First-principles data

1. Mg2SnSiAs4 (I-4): r2SCAN (remark: doubtful) c-axis phonon thermal conductivity κph at T = 300 K 13.99 W/(m K)
2. In4PAs3 (P3m1): r2SCAN (remark: doubtful) c-axis phonon thermal conductivity κph at T = 300 K 24.55 W/(m K)
3. MgHg2STe2 (P3m1, No. 156): PBEsol (remark: doubtful: two programs disagree under PBEsol) c-axis phonon thermal conductivity κph at T = 300 K 0.674 W/(m K)
4. ordered Mo0.5W0.5Te2 (P-6m2, No. 187), 1:1 superlattice: r2SCAN+rVV10 (remark: doubtful) c-axis phonon thermal conductivity κph at T = 300 K 1.665 W/(m K)
5. Sc3In2YN6 (P-3m1, No. 164): r2SCAN (remark: doubtful: two programs disagree under PBEsol) c-axis phonon thermal conductivity κph at T = 300 K 7.454 W/(m K)
6. GaB2N2P (I-4m2, No. 119), under biaxial strain of -1.2% in the (001) plane: PBEsol (remark: doubtful) c-axis phonon thermal conductivity κph at T = 300 K 42.44 W/(m K)
7. AgIn2AsSe2 (I-4m2, No. 119): PBEsol (remark: doubtful) c-axis phonon thermal conductivity κph at T = 300 K 1.278 W/(m K)
8. Mg2CdO3 (P-3m1): PBEsol (remark: doubtful) c-axis phonon thermal conductivity κph at T = 300 K 7.253 W/(m K)
9. CdI2-type HfSe2: r2SCAN+D3(BJ) (remark: doubtful) c-axis phonon thermal conductivity κph at T = 300 K 1.919 W/(m K)
10. Al2CO (R-3m, No. 166), at 12 gigapascals: PBEsol (remark: doubtful) c-axis phonon thermal conductivity κph at T = 300 K 24.21 W/(m K)
11. ordered AlP0.4As0.4Sb0.2 (R3m, No. 160): PBEsol (remark: doubtful) c-axis phonon thermal conductivity κph at T = 300 K 13.10 W/(m K)
12. ordered Cs0.5Rb0.5CdAs (P4mm, No. 99): PBEsol (remark: doubtful: two programs disagree under PBEsol) c-axis phonon thermal conductivity κph at T = 300 K 0.587 W/(m K)
13. AlB2As3 (I-4m2, No. 119): r2SCAN (remark: doubtful: two programs disagree under PBEsol) c-axis phonon thermal conductivity κph at T = 300 K 66.12 W/(m K)
14. ordered Hf0.75Zr0.25O2 (P-4m2, No. 115): PBEsol (remark: doubtful) c-axis phonon thermal conductivity κph at T = 300 K 2.874 W/(m K)
15. ordered In0.6Al0.4Sb (R3m, No. 160): PBEsol (remark: doubtful: two programs disagree under PBEsol) c-axis phonon thermal conductivity κph at T = 300 K 6.299 W/(m K)
16. HgAlPSe (R3m, No. 160): PBEsol (remark: doubtful: two programs disagree under PBEsol) c-axis phonon thermal conductivity κph at T = 300 K 1.923 W/(m K), average κL at 300 K (isotopically pure) 3.058 W/(m K)
17. ordered Hg0.25Zn0.75Se0.75Te0.25 (P3m1, No. 156): PBEsol (remark: doubtful) c-axis phonon thermal conductivity κph at T = 300 K 1.536 W/(m K)
18. B3N2P (I-4m2, No. 119): PBEsol (remark: doubtful) c-axis phonon thermal conductivity κph at T = 300 K 142.2 W/(m K)
19. ordered In0.5GaAl0.5O3 (R-3, No. 148): PBEsol (remark: doubtful) c-axis phonon thermal conductivity κph at T = 300 K 6.618 W/(m K)
20. ZnGa4P4S (R3m, No. 160): PBEsol (remark: doubtful) c-axis phonon thermal conductivity κph at T = 300 K 32.98 W/(m K)
21. ordered Hg0.5Zn0.5S (R3m, No. 160): PBEsol (remark: doubtful) c-axis phonon thermal conductivity κph at T = 300 K 1.781 W/(m K)
22. AlBN2 (P-4m2, No. 115), under biaxial strain of +1.5% in the (110) plane: r2SCAN (remark: doubtful: two programs disagree under PBEsol) c-axis phonon thermal conductivity κph at T = 300 K 68.63 W/(m K)
23. Zn7Se5Te2 (R3m, No. 160): PBEsol (remark: doubtful) c-axis phonon thermal conductivity κph at T = 300 K 9.030 W/(m K)
24. ordered Hg0.5Zn0.5Se (R3m, No. 160): r2SCAN (remark: doubtful) c-axis phonon thermal conductivity κph at T = 300 K 1.036 W/(m K)
25. Al7P4As2Sb (R3m, No. 160): r2SCAN (remark: doubtful) c-axis phonon thermal conductivity κph at T = 300 K 16.06 W/(m K)
26. Tl2AsBi (I-42d, No. 122): r2SCAN (remark: doubtful: two programs disagree under PBEsol; metallic, and in good metals electrons carry most of the heat; the lattice part leaves out scattering by electrons, so may be too high) c-axis phonon thermal conductivity κph at T = 300 K 0.561 W/(m K)
27. Ti2Ge3C5 (P3m1): PBEsol (remark: doubtful) c-axis phonon thermal conductivity κph at T = 300 K 37.33 W/(m K)
28. InSiCN (P3m1, No. 156): PBEsol (remark: doubtful) c-axis phonon thermal conductivity κph at T = 300 K 89.53 W/(m K)
29. 2H-GaAs: r2SCAN (remark: doubtful: two programs disagree under PBEsol) c-axis phonon thermal conductivity κph at T = 300 K 39.64 W/(m K); vs observed: GaAs (F-43m): thermal conductivity = 46 W/(m K) (typical value)
30. 3R-WS2 (R3m, No. 160): r2SCAN+D3(BJ) (remark: doubtful: two programs disagree under rev-vdW-DF2) c-axis phonon thermal conductivity κph at T = 300 K 3.762 W/(m K); vs observed: WS2 (P63/mmc): thermal conductivity = 1.7 W/(m K) (along c, 295 K)
31. CsMgP (P4/nmm): r2SCAN (remark: doubtful: two programs disagree under PBEsol) c-axis phonon thermal conductivity κph at T = 300 K 1.055 W/(m K)
32. Hf3N4 (R-3m, No. 166): r2SCAN (remark: doubtful) c-axis phonon thermal conductivity κph at T = 300 K 5.796 W/(m K)